compound  space group  system  observed  method  remark  result
B2 In1 N4 Y1  Cm, #8  -  -  PET-OMat-S (machine-learned potential)  -  average volume per atom 13 Å3/atom
ScAl3O6  R3  -  -  DFT (PBEsol)  -  calculated E_gap 5.2 eV
tantalum silicide Ta2Si  I4/mcm, #140  -  -  MACE-MPA-0 (machine-learned potential)  without LO-TO splitting  maximum zone-center phonon frequency (no LO-TO splitting) 377 cm^-1
As1 Hf1 P1 V1  Imm2, #44  -  -  PET-OMat-S (machine-learned potential)  -  incompressibility 135 GPa
hafnium zirconium titanium hydride Hf2ZrTi3H6  Pm, #6  uniaxial strain ε = -1.2% along [001]  -  DFT (PBE)  -  cell parameter a 5.687 Å; length of lattice vector b 3.130 Å; lattice parameter c 7.673 Å; density 7.292 g/cm³; mean NN distance 1.914 Å; shortest H–X distance (X in the first shell) 1.858 Å
Bi4 Ge1 Te7  P-3m1, #164  [1-100] axis strained by -2.25%, remaining dimensions unchanged  -  GFN1-xTB (tight binding)  -  lowest zone-center optical phonon frequency (negative if imaginary) -146.6 cm^-1
rhombohedral Bi2Se3  R-3m  -  highest zone-centre phonon 173 cm⁻¹ (Raman)  GFN1-xTB (tight binding)  without LO-TO splitting  maximum zone-center phonon frequency (no LO-TO splitting) 208 cm^-1
Al2S3  R-3c  -  -  DFT (PBEsol)  -  electron effective mass m* 0.45 m_0
yttrium oxide YO  F-43m, #216  (110) in-plane biaxial strain of +2%  -  DFT (PBEsol)  -  D(E) averaged from about 0.2 eV below to about 0.2 eV above EF 0.792 states/eV per atom; average Fermi velocity 3.831 10⁵ m/s; E_strained − E_unstrained 8.619 meV atom⁻¹; mean in-plane stress (negative in compression) 3.930 GPa
TaAl intermetallic  P-6m2, #187  -  -  rSCAN  -  average volume per atom 17 Å3/atom
Ba3CoIrO6  C2/c  -  -  DFT (r2SCAN)  -  calculated lowest unoccupied minus highest occupied band energy on the Brillouin-zone sampling grid (can exceed the band gap, 0 if smaller than 0.1 eV) 0.32 eV
C6 Si1 Ta5  P31m, #157  -  -  AM05  doubtful: it includes the strain energy of another functional's geometry  formation enthalpy -0.2 eV/atom
C1 Hf1 N1 Zr1  R3m, #160  using the TiHfCN cell parameters  -  DFT (PBEsol)  -  D(E) averaged from about 0.2 eV below to about 0.2 eV above EF 0.214 states/eV per atom; average Fermi velocity 9.132 10⁵ m/s
vanadium aluminum nitride V3Al2N  P4132, #213  (001) in-plane biaxial strain of +1%  -  revPBE  -  D(E) averaged from about 0.4 eV below to about 0.4 eV above EF 0.615 states/eV per atom
TaNb3C2N2  Pmm2  -2.25% biaxial strain in the (100) plane, other dimensions held  -  DFT (PBE)  -  mean NN distance 2.175 Å; shortest C–X distance (X in the first shell) 2.174 Å; longest C bond length in the first coordination shell 2.198 Å
lithium barium phosphide LiBaP  P-62m, #189  (0001) in-plane biaxial strain of +0.8%  -  MACE-MPA-0 (machine-learned potential)  without LO-TO splitting  maximum zone-center phonon frequency (no LO-TO splitting) 256 cm^-1
Ni3Al2 intermetallic  P4/mmm, #123  -  -  DFT (PBEsol)  -  magnetic moment per atom 0.0 μB per atom
titanium tin sulfide TiSn2S6  -  2D sheet, +2.25% in-plane biaxial strain  -  DFT (PBE)  -  hole effective mass (harmonic mean over directions) 0.362 m_0; E_strained − E_unstrained 9.268 meV atom⁻¹; mean in-plane stress (σxx + σyy)/2 (negative in compression) 1.709 N/m
tungsten telluride WTe2  -  2D sheet  -  Stillinger-Weber (force field)  -  average two-dimensional elastic modulus E2D 83.68 N/m
yttrium aluminum nitride YAl3N4  P3m1, #156  -  -  DFT (PBEsol)  without LO-TO splitting  maximum zone-center phonon frequency (no LO-TO splitting) 804 cm^-1
SrBaTi2O6  P4/mmm  -  SrBaTi2O6 (alloy, Pm-3m): smallest direct gap 3.96 eV (film, optical transmittance)  PBE0  -  calculated minimum direct band gap 4.254 eV
Ge1 S2  P3221, #154  -  Ge1 S2 (I-42d): volume 22.88 Å³/atom (diffraction)  DFT-LDA  -  average volume per atom 22 Å3/atom
MgZnO2  R-3m  -  -  WC  doubtful: it includes the strain energy of another functional's geometry  formation enthalpy -2.1 eV/atom
ZnO  F-43m  +3% uniaxial strain along [111], other dimensions held  -  DFT (PBEsol)  -  E_strained − E_unstrained 7.186 meV atom⁻¹; applied uniaxial stress (σ > 0 for tension) 6.771 GPa